{"formula": "trigonal HfNb2", "sg": "P-3m1, trigonal", "case": "(11-20) slab, slab thickness = 9.4 Å", "xc": "r2SCAN+rVV10", "N(E) within ~0.2 eV of EF [states/eV per atom]": 1.311}
{"formula": "fcc potassium metal", "xc": "PBE", "N(E) within ~0.4 eV of EF [states/eV per atom]": 0.806}
{"formula": "hcp Y", "sg": "P63/mmc", "case": "(10-11) surface, 10.9 Å film", "xc": "WC", "work function [eV]": 3.19, "experiment": "Y (P63/mmc): work function 3.1 eV (photoelectric measurement)"}
{"formula": "tetragonal Ba3HfNb2O9", "sg": "P4/mmm, tetragonal", "case": "neutral missing O atom (site 4 of 4), relative to the pure elements, supercell of 30 atoms", "xc": "SCAN", "remark": "doubtful: it includes the strain energy of another functional's geometry", "E_f [eV]": 6.95}
{"formula": "hcp cobalt metal", "sg": "P63/mmc, hexagonal", "xc": "r²SCAN", "net magnetization [μB/atom]": 1.70, "experiment": "saturation moment per atom 1.7 μB (bulk)"}
{"formula": "half-Heusler ZrCoSb", "sg": "F-43m", "case": "neutral Co-on-Sb antisite, 24-atom cell", "xc": "PBEsol", "remark": "doubtful: the moment doesn't fit the electron count, so bands are partly filled on this k-mesh", "computed occupied-unoccupied gap [eV]": 0.000}
{"formula": "Cd2Zn2SSe3", "sg": "Pm", "xc": "MACE-MPA-0 (machine-learned potential)", "θD from the mean sound velocity [K]": 218.8}
{"formula": "trigonal zinc silicon nitride", "sg": "P3m1, trigonal", "case": "(11-20) slab, slab thickness = 4.6 Å", "xc": "r²SCAN", "ionization potential (IP) [eV]": 5.68}
{"formula": "trigonal MgCd2PAs", "sg": "P3m1, trigonal", "xc": "revPBE", "remark": "doubtful: it includes the strain energy of another functional's geometry", "E_f [eV atom⁻¹]": -0.21}
{"formula": "MgAg", "sg": "R-3m", "xc": "PBEsol", "N(E) within ~0.4 eV of EF [states/eV per atom]": 0.296}
{"formula": "rhombohedral Sb2STe2", "sg": "R3m, rhombohedral", "case": "As at the Te position (3-fold site), As doping level: 12.5%", "xc": "PBE+D3(BJ)", "computed occupied-unoccupied gap [eV]": 0.000}
{"formula": "hexagonal Mn3Sn", "sg": "P63/mmc, hexagonal", "case": "(0001) slab, slab thickness = 6.5 Å", "xc": "PBE", "work function [eV]": 4.27}
{"formula": "monoclinic gallia", "case": "(100) slab, slab thickness = 6.0 Å", "xc": "LDA", "ionization potential (IP) [eV]": 7.39}
{"formula": "BaPbSn2F8", "case": "two-dimensional (2D) nanosheet", "xc": "HSE03", "CBM depth below vacuum [eV]": 1.48}
{"formula": "wurtzite MgO", "sg": "P63mc", "case": "(11-20) surface, 5.0 Å film", "xc": "HSE06+D3(BJ)", "ionization potential (IP) [eV]": 6.47, "experiment": "MgO (Fm-3m): ionisation energy 6.7 eV (MIES)"}
{"formula": "cuprous chloride", "case": "film with its surfaces parallel to the (110) planes, thickness: approx. 9 Å", "xc": "MS2", "CBM depth below vacuum [eV]": 3.94}
{"formula": "tetragonal barium tin tetrafluoride", "case": "two-dimensional (2D) nanosheet, 1L", "xc": "PBE+D3(BJ)", "CBM depth below vacuum [eV]": 1.41}
{"formula": "Bi5SbTe9", "case": "neutral Te vacancy (site 7 of 9) in a sheet, 30-atom cell", "xc": "r²SCAN", "remark": "doubtful", "ionization potential (IP) [eV]": 5.11}
{"formula": "monoclinic HfTiS2Se2", "sg": "P2/m, monoclinic", "case": "two-dimensional (2D) nanosheet, 2L", "xc": "PBE+D3(BJ)", "work function [eV]": 5.46}
{"formula": "alpha-caesium chloride", "case": "(110) slab, slab thickness = 14.4 Å", "xc": "WC", "ionization potential (IP) [eV]": 5.41, "experiment": "CsCl (Pm-3m): ionisation energy 7.71 eV (photoelectric threshold)"}
{"formula": "cubic SrTiO3", "sg": "Pm-3m", "xc": "PBE", "speed of sound (longitudinal, polycrystalline) [km/s]": 7.971, "transverse acoustic velocity vT in polycrystalline form [km/s]": 4.677, "θD from the mean sound velocity [K]": 669.6, "experiment": "longitudinal speed of sound 8.029 km/s (perovskite, cubic, 298 K, Hill average of single-crystal constants, ultrasonic pulse), transverse speed of sound 4.778 km/s (perovskite, 298 K, Hill average of single-crystal elastic constants, ultrasonic pulse), Debye temperature 515 K (from heat capacity below 9 K, on a single crystal)"}
{"formula": "orthorhombic Ti5VO10", "sg": "Amm2, orthorhombic", "xc": "vdW-DF-C09", "N(E) within ~0.4 eV of EF [states/eV per atom]": 0.580, "degree of spin polarisation around EF [%]": 51.96, "largest atomic spin magnetic moment [μ_B]": 1.944}
{"formula": "hexagonal Cs6O2ICl", "sg": "P-6m2, hexagonal", "xc": "PBE", "largest normal-mode wavenumber at the simulation cell's Brillouin-zone center [cm⁻¹]": 304.6}
{"formula": "orthorhombic Mn2Co2N", "sg": "Cmmm, orthorhombic", "case": "neutral missing Co atom, 25 atoms per supercell", "xc": "PBEsol", "N(E) within ~0.4 eV of EF [states/eV per atom]": 0.875, "degree of spin polarisation around EF [%]": 17.33, "total spin moment per cell [μ_B]": 31.61, "largest atomic spin magnetic moment [μ_B]": 2.205}